{"formula": "ordered LiI0.4Br0.6", "sg": "I4/mmm", "xc": "r2SCAN meta-GGA", "remark": "without LO-TO splitting", "highest optical phonon frequency at Γ [cm^-1]": 314}
{"formula": "La-Mg-Al compound La2Mg3Al", "sg": "P6_3/mmc", "xc": "r2SCAN meta-GGA", "volume [Å^3/atom]": 26.5}
{"formula": "YbZnAlH (ytterbium zinc aluminum hydride)", "sg": "P4/nmm", "xc": "r2SCAN+U", "E(trivalent) − E(divalent) [eV per ion]": 0.03, "(V_divalent − V_trivalent)/V_divalent [%]": 9.2}
{"formula": "Na2MgSi5O12", "sg": "P2/c", "xc": "r2SCAN meta-GGA", "lattice thermal conductivity along the most conductive direction at 300 K (BTE, r2SCAN) [W m-1 K-1]": 7.52, "cutoff MFP giving half of the total lattice thermal conductivity at 300 K by the BTE with the r2SCAN meta-GGA [nm]": 30.0, "isotropic average of the lattice thermal conductivity tensor at 300 K without isotopic disorder (phonon Boltzmann equation, r2SCAN meta-GGA) [W m-1 K-1]": 5.64, "fractional four-phonon contribution to the inverse lifetime of heat-carrying phonons at 300 K from Boltzmann transport theory at the r2SCAN level [%]": 7}
{"formula": "AgZnPO4", "sg": "I-4", "xc": "DFT (PBEsol)", "magnetic moment per atom [Bohr magnetons per atom]": 0.00}
{"formula": "Os-Ga compound OsGa3", "sg": "P4_2/mnm", "xc": "r2SCAN meta-GGA", "heat of formation [eV atom⁻¹]": -0.29, "experiment": "formation enthalpy = -110 kJ/mol (298 K, direct synthesis calorimetry)"}
{"formula": "BaPdF4", "sg": "I4/mcm", "xc": "r2SCAN meta-GGA", "magnetic moment per atom [Bohr magnetons per atom]": 0.00}
{"formula": "HInSSi", "sg": "P-3m1", "xc": "r2SCAN+rVV10", "theoretical Eg [eV]": 1.01}
{"formula": "LiCu", "sg": "R-3m", "xc": "DFT (PBEsol)", "intrinsic resistivity at 300 K [uOhm cm]": 6.3}
{"formula": "HMn2N", "sg": "P4/mmm", "case": "compare: elements", "xc": "DFT (PBEsol)", "volume V from the PBE functional revised for solids (PBEsol) [Å^3/atom]": 7.47, "energy of formation ΔEf (GGA-PBEsol) [eV atom⁻¹]": -0.273, "maximum local magnetic moment (PBEsol) [μ_B]": 2.02}
{"formula": "irarsite (AsIrS)", "sg": "P2_13", "xc": "r2SCAN, of the electrons alone", "refraction index": 3.726, "birefringence δ": 0.000}
{"formula": "Li2TlDyO4 (lithium thallium dysprosium oxide)", "sg": "I-4m2", "xc": "r2SCAN meta-GGA", "heat of formation [eV atom⁻¹]": -2.19}
{"formula": "CGaMo2 MAX phase", "sg": "P6_3/mmc", "xc": "DFT-LDA", "inverse absorption coefficient α⁻¹ at 30.4 nm from time-dependent density functional theory [nm]": 9.8, "inverse absorption coefficient α⁻¹ at 58.4 nm from time-dependent density functional theory [nm]": 8.5, "R(30.4 nm) from TDDFT [%]": 1.51, "R(58.4 nm) from TDDFT [%]": 18.1}
{"formula": "H2PZr2", "sg": "P-3m1", "xc": "r2SCAN meta-GGA", "heat of formation [eV atom⁻¹]": -0.98}
{"formula": "YBiNb2O8 (yttrium bismuth niobium oxide)", "sg": "C2", "xc": "the Bethe-Salpeter equation (on r2SCAN's bands)", "BSE binding energy of the lowest singlet exciton [eV]": 0.490, "energy separation from S1 to the first bright excitonic state [meV]": 0.000, "total oscillator strength f_tot of the first bright exciton [per nm³]": 1.96, "first bright exciton's oscillator strength in its most strongly absorbed polarisation [per nm³]": 5.9, "energy of the lowest singlet exciton relative to the lowest triplet [meV]": 97.1}
{"formula": "LuNiB4", "sg": "Cmmm", "xc": "PBEsol, Reuss's bound at 300 K", "Reuss-averaged bulk modulus at 300 K (PBEsol) [GPa]": 205}